Calculated properties

Within DFT (PBE), B2 Mo0.5W0.5 is found to have a density of states within about 0.4 eV of the Fermi energy of 0.537 states/eV per atom and an enthalpy of mixing ΔH_mix with respect to pure Im-3m molybdenum and Im-3m tungsten of -10.33 meV atom⁻¹.
Within PET-OMAD-S (machine-learned potential), wurtzite zinc sulphide (biaxial ε_∥ = +1.5%, (0001) plane) is found to have an average volume per atom of 20 A^3/atom. In the lab, unstrained ZnS (P63mc) shows a volume of 19.81 Å³/atom (diffraction).
Within PET-OMAD-S (machine-learned potential), FeAsS (P21/c) is found to have an average volume per atom of 14 A^3/atom. As measured, it has a volume of 14.62 Å³/atom (diffraction).
tetragonal In2MgGeN4 (I-4) was studied in vdW-DF-cx, where its ΔH_f equals -0.5 eV/atom.
tetragonal barium peroxide (biaxial ε_∥ = +2.4%, (001) plane) was studied in SevenNet-0 (machine-learned potential), where its average volume per atom equals 18 A^3/atom. Experiment gives unstrained BaO2 (I4/mmm) a volume of 16.33 Å³/atom (diffraction).
zinc blende cadmium telluride (biaxial ε_∥ = -2.4%, (001) plane) was studied in Stillinger-Weber (force field), where its average volume per atom equals 33 A^3/atom. As measured, unstrained CdTe (F-43m) has a volume of 34.01 Å³/atom (diffraction).
Within DFT-LDA, rock-salt CaTe (Fm-3m) is found to have a VRH Poisson's ratio of 0.241, a polycrystalline P-wave velocity of 4.198 km s⁻¹, an aggregate shear-wave velocity V_S of 2.452 km s⁻¹ and a Debye temperature from elastic constants of 260.8 K.
zinc blende ZnSe (F-43m) (biaxial ε_∥ = -1%, (001) plane) was studied in HSE06@PBE, where its calculated smallest valence-to-conduction band gap at the same k-point equals 2.401 eV. Measurements on ZnSe (F-43m) find a band gap of 2.7 eV (p-type).
rock salt NaCl (external pressure of 2 GPa) was studied in r2SCAN meta-GGA, where its average volume per atom equals 20 A^3/atom. Measurements on NaCl (Fm-3m) at ambient pressure find a volume of 22.43 Å³/atom (298 K, diffraction).
Within PET-OMAD-S (machine-learned potential), YSc3Ni4Bi4 (P-43m) is found to have a G_VRH of 56.32 GPa, an aggregate Young's modulus Y (VRH) of 140.8 GPa, a frequency of the highest optical mode at Γ in the computed cell of 222.8 1/cm, an excess enthalpy over a mechanical mixture of F-43m YNiBi and F-43m ScNiBi of 11.22 meV atom⁻¹, a VRH Poisson's ratio of 0.250 and a polycrystalline P-wave velocity of 4.357 km s⁻¹.
Within r2SCAN meta-GGA, rock salt barium sulphide (biaxial ε_∥ = +0.75%, (111) plane) is found to have a calculated smallest valence-to-conduction band gap at the same k-point of 2.695 eV. In experiments on unstrained BaS (NaCl structure, Fm-3m), the smallest direct gap is 3.94 eV (2 K, at X).
Within DFT (PBEsol), D022 TiAl3 (I4/mmm) is found to have an average volume per atom of 16 A^3/atom.
Cu (Fm-3m) (at 3 GPa) was studied in GFN1-xTB (tight binding), where its average volume per atom equals 13 A^3/atom. Experiment gives Cu (Fm-3m) at ambient pressure a volume of 11.81 Å³/atom (diffraction).
monoclinic ordered Mg0.75Cd0.25Te (Cm) was studied in DFT (PBE), where its average volume per atom equals 35 A^3/atom.
Within r2SCAN meta-GGA, rock salt yttrium monosulfide is found to have a density of states within about 0.2 eV of the Fermi energy of 0.440 states/eV per atom, an average electron speed at the Fermi level of 9.025 10⁵ m/s, a Drude ħω_p (rms average over x, y and z) of 6.880 eV and a direction-averaged resistivity scaling figure of merit (ρ_0λ) of 10.04 10⁻¹⁶ Ω m².
tetragonal In2PN (P-4m2) was studied in revTPSS, where its average volume per atom equals 20 A^3/atom.
tetragonal Cu2MoTi (P4mm) was studied in DFT (PBEsol), where its basal-plane ρλ equals 9.570 10⁻¹⁶ Ω m² and its c-axis resistivity scaling figure of merit (ρ_0λ) equals 17.75 10⁻¹⁶ Ω m².
Within DFT (PBEsol), β-cristobalite SiO2 (I-42d) (at 4 GPa) is found to have an average volume per atom of 13 A^3/atom. Measurements on SiO2 (P3221) at ambient pressure find a volume of 12.56 Å³/atom (diffraction).
CsCl-type RuZr was studied in DFT (PBE) (remark: without LO-TO splitting), where its top zone-centre optical mode equals 184 1/cm.
gamma′-Co3Ta ([001] axis strained by +2%, remaining dimensions unchanged) was studied in PET-OMat-S (machine-learned potential), where its elastic strain energy equals 4.554 meV atom⁻¹ and its axial stress under uniaxial loading (tensile positive) equals 5.824 GPa.
Within PBE+SOC, CsCl-type RuSc is found to have a density of states within about 0.2 eV of the Fermi energy of 0.981 states/eV per atom.
rhombohedral ordered Sc0.5Al0.5N (R3m) was studied in rSCAN (remark: doubtful), where its conduction-band effective mass equals 1.90 mₑ.
fcc barium metal was studied in DFT (PBE), where its bulk elastic modulus equals 8 GPa. When Ba (Im-3m) is measured, the bulk modulus is 10.3 GPa (300 K).
Within DFT (PBEsol), ThCr2Si2-type BaPd2As2 (I4/mmm) is found to have a c-axis resistivity scaling figure of merit (ρ_0λ) of 11.04 10⁻¹⁶ Ω m².